Simulation summary

SevenNet-0 (machine-learned potential) run on Ni finished: volume = 10.8 A^3/atom; vs observed: volume 10.94 Å³/atom (293 K, diffraction)
optB88-vdW run on tetragonal WS3 in P-42_1m finished: volume = 31.2 A^3/atom
PBEsol run on tetragonal Ba2YCu3O8 in P4/mmm, +1.5% (100) biaxial strain finished: volume = 12.3 A^3/atom
PET-OMAD-S (machine-learned potential) run on cubic TlO4Cl in F-43m, +1.5% (001) biaxial strain finished: volume = 18.2 A^3/atom; vs observed: unstrained TlO4Cl (F-43m): volume 18.36 Å³/atom (diffraction)
PET-OMAD-S+D3(BJ) (machine-learned potential) run on GeSi2O6 in C2, -0.8% uniaxial strain along [001] finished: volume = 12.5 A^3/atom
PBE run on hexagonal LiIr6P4 in P-6m2 finished: volume = 14.2 A^3/atom
PBE run on rhombohedral ScInO3 in R3c finished: volume = 12.6 A^3/atom
PBEsol run on trigonal ordered Sn0.125Si0.875 in P3m1, +2% (0001) biaxial strain finished: volume = 22.3 A^3/atom
LDA run on Si3CGe2 in P3m1 finished: volume = 17.1 A^3/atom
r²SCAN run on 24R-SiC in R3m finished: volume = 10.3 A^3/atom; vs observed: volume 10.37 Å³/atom (24-layer polytype, diffraction)
PET-MAD-S 1.6 (machine-learned potential) run on monoclinic PbSO3 in P2_1/m, +2.25% (010) biaxial strain finished: volume = 15.2 A^3/atom; vs observed: unstrained PbSO3 (P21/m): volume 14.77 Å³/atom (diffraction)
MACE-MPA-0 (machine-learned potential) run on CuPt-ordered InGaP2 in R3m finished: volume = 23.9 A^3/atom
PBEsol run on CdSiPSb in R3m finished: volume = 25.2 A^3/atom
LDA run on HfZrCl6 in P312 finished: volume = 21.4 A^3/atom
PW91 run on orthorhombic W6Ir5Pt in Pmm2 finished: volume = 15.3 A^3/atom
PET-OMat-S (machine-learned potential) run on HfZr2N3 in P-3m1 finished: volume = 12.0 A^3/atom
optB86b-vdW run on tetragonal TiNbN2 in P4/mmm, -1.6% (001) biaxial strain finished: volume = 9.9 A^3/atom
PBE+D3(BJ) run on orthorhombic GaB3N3As in Pmm2 finished: volume = 13.8 A^3/atom
r²SCAN run on o-ZrRuP, +0.5% uniaxial strain parallel to [001] finished: volume = 15.3 A^3/atom
PBEsol run on orthorhombic Pd5Al3 in Pbam, -1.5% (010) biaxial strain finished: volume = 13.9 A^3/atom
PBE+U run on rhombohedral Cu2V3TaO8 in R-3m finished: volume = 11.6 A^3/atom
WC run on monoclinic Ag2CO3 finished: volume = 12.1 A^3/atom; vs observed: volume 12.57 Å³/atom (diffraction)
PET-OMAD-S (machine-learned potential) run on Ge5Si3 in P3m1 finished: volume = 21.6 A^3/atom
PBE run on tetragonal Au3Cl2Br in I4/mmm finished: volume = 23.5 A^3/atom
MACE-MPA-0 (machine-learned potential) run on monoclinic ordered Sn0.5Si0.5O2 in C2, +1% (010) biaxial strain finished: volume = 19.0 A^3/atom
r²SCAN run on B2 VMn finished: volume = 11.6 A^3/atom; vs observed: volume 12.19 Å³/atom (diffraction)
PBE run on orthorhombic Pd3Au3Sn2 in Pmm2 finished: volume = 18.1 A^3/atom
LDA run on monoclinic ZrTaC2 in P2/m finished: volume = 11.5 A^3/atom
PBE run on Ba2Ti2Fe2As4O in I4/mmm, +3.6% biaxial strain in the (001) plane (remark: doubtful) finished: volume = 20.6 A^3/atom; vs observed: unstrained Ba2Ti2Fe2As4O (I4/mmm): volume 20.16 Å³/atom (298 K, diffraction)
CHGNet 0.3.0 (machine-learned potential) run on pseudobrookite Fe2TiO5, -1.5% (100) biaxial strain finished: volume = 11.6 A^3/atom; vs observed: unstrained Fe2TiO5 (Cmcm): volume 11.32 Å³/atom (diffraction)
optB86b-vdW run on cubic AuSb2 in Fm-3m finished: volume = 26.6 A^3/atom; vs observed: volume 24.57 Å³/atom (diffraction)
RPBE run on TiWCu2 in Pmm2 finished: volume = 14.7 A^3/atom